Calculated properties

Experiment gives bulk HfO2 (monoclinic, P21/c) a smallest direct gap of 5.61 eV (powder, 300 K, diffuse reflectance). Calculations on the t-HfO₂(100) surface (7.2-Å-thick slab) with PW91 yield a computed smallest direct gap of 3.879 eV.

Calculations on neutral V_{In} in InGa₂N₃ (indium gallium nitride) (No. 186) (36-atom simulation cell, with respect to the elemental phases) with revPBE+D3 (remark: doubtful: it includes the strain energy of another functional's geometry) yield a defect formation energy of 5.3 eV.

With DFT-PBE, we obtain for neutral Vac_{V} in scheelite-type VLuO₄ (No. 88) (calculated in a cell of 24 atoms) a mean outward shift of the defect site's first shell of neighbours of 0.249 Å and a largest shift of a host atom of 0.285 Å.

Calculations on the (111) surface of CaCl2 (Fm-3m) (15.3 Å film) with PW91 yield an electron affinity of 2.4 eV.

With DFT-PBEsol, we obtain for the Cd₂STe(11-20) surface (No. 156) (8.7-Å-thick slab) a computed smallest direct gap of 1.546 eV.

With DFT-PBEsol, we obtain for MgCdAlGa3O8 (R3m) a computed band gap of 2.5 eV.

Calculations on β-GaAlO₃ (No. 12) with AM05 yield an energy of mixing from Ga2O3 and Al2O3 in the C2/m structure of 31.73 meV/atom.

Calculations on the (11-20) face of Ga₃Al₂As₅ (gallium aluminum arsenide) (No. 160) (8.1-Å-thick slab) with DFT-PBE yield a mean distance to the nearest neighbour of 2.471 Å, a distance between the film's outermost nuclei of 6.647 Å and a shortest distance between two atoms of 2.450 Å.

With DFT-PBE, we obtain for a (010) film of TiSi (titanium silicide) (ca. 7 Å thick, outermost silicon exchanged for copper) a density of states within about 0.2 eV of the Fermi level of 1.106 states/eV per atom, a spin polarisation near the Fermi level of -2.77 % and a largest spin moment on one atom of 0.129 μB.

Calculations on Bi₃Sb₃Se₂STe₆ (No. 8) with MACE-MPA-0+D3(BJ) (machine-learned potential) yield a bulk modulus of 35 GPa.

Calculations on the (100) surface of Ti5C2N3 (C2/m) (6.7 Å film) with DFT-PBEsol (remark: doubtful: the k-mesh, or the interpolation on it, may be too coarse) yield a density of states within about 0.2 eV of the Fermi level of 0.307 states/eV per atom.

Calculations on Pd_{Cu} (6-fold site) in Cu₂AgNaBa₂O₄ (No. 2) (sublattice concentration 1/6) with DFT-r2SCAN (remark: doubtful: it includes the strain energy of another functional's geometry) yield a substitution energy of 1.0 eV.

Calculations on a sheet of TiSnS₄ (titanium tin sulfide) (No. 12) (3L) with DFT (LDA) (remark: doubtful) yield a work function of 6.5 eV.

Calculations on a (001) film of Te (about 10 Å thick) with DFT-r2SCAN yield a work function of 4.5 eV.

Experimentally, PbTe (Fm-3m) has a formation enthalpy of -0.366 eV/atom (298 K). With r2SCAN+rVV10, we obtain for rock-salt PbTe (Fm-3m) (remark: doubtful: it includes the strain energy of another functional's geometry) an energy of formation of -0.5 eV/atom.

Calculations on a sheet of CdI2-type PtSe₂ (2L) with DFT-PBE yield an electron affinity of 4.6 eV.

Calculations on Al₃Ga₂P₂As₃ (No. 44) with PET-OMat-S+D3(BJ) (machine-learned potential) yield an elastic Debye temperature of 394.3 K.

With DFT-PBE, we obtain for neutral Fᵢ in type-VIII clathrate Si (46-atom simulation cell, with respect to the elemental phases) a defect formation energy of -2.2 eV.

With DFT-r2SCAN, we obtain for SnCd₂Mg₂SiO₈ (No. 44) an energy of mixing from Mg4SnSiO8 and Cd4SnSiO8 in the F-43m structure of 42.18 meV/atom.

With DFT-PBEsol, we obtain for Au_{Cu} in Mg₃CuO₄ (magnesium copper oxide) (No. 221) (sublattice concentration 1/4) a density of states within about 0.4 eV of the Fermi level of 0.145 states/eV per atom.

With DFT (LDA), we obtain for the (110) face of PbGe (lead germanide) (No. 216) (13.7-Å-thick slab) a work function of 4.5 eV.

Calculations on the phenacite-type Ge₃N₄(0001) surface (4.6-Å-thick slab) with PBE+D3(BJ) (remark: doubtful: it includes the strain energy of another functional's geometry) yield a surface energy of 2.3 J/m2.

With DFT (LDA), we obtain for the (10-10) face of MnPdGe (manganese palladium germanide) (No. 189) (16.0-Å-thick slab) a surface energy of 1.8 J/m2.

Calculations on SnCdSiGeO₇ (No. 1) with DFT-PBE yield a mean electron mass of 0.29 m_e.